Simulation summary

## orthorhombic Ag2SeSiTe2(010) surface (Cmc2_1), 7.4-Å-thick slab
HISS results
theoretical VBM–CBM gap: 2.23 eV

## tetragonal CaRhSi(100) surface (P4/nmm), 10.2-Å-thick slab
HSE06 results
theoretical VBM–CBM gap: 0.00 eV

## tetragonal CuLa4Zn(110) surface (P4/mmm), 5.2-Å-thick slab
HSE06 results
theoretical VBM–CBM gap: 0.00 eV

## tetragonal ordered ZrIn0.5Al0.5(110) surface (P4/mmm), 6.5-Å-thick slab
HSE06 results
theoretical VBM–CBM gap: 0.00 eV

## alpha-vanadium pentoxide (Pmmn)
HSEsol results
theoretical VBM–CBM gap: 3.37 eV
experimental value: optical gap 2.31 eV (powder, diffuse reflectance)

## hexagonal iridium (P6_3/mmc)
WC results
theoretical VBM–CBM gap: 0.00 eV
experimental value: Ir (phase not stated): band gap 0 eV (metallic, no gap)

## cubic AgInLaSr (F-43m)
HSEsol+SOC results
theoretical VBM–CBM gap: 0.00 eV

## tetragonal Mo4Pd4TiV3 (I4mm)
r2SCAN-L results
theoretical VBM–CBM gap: 0.00 eV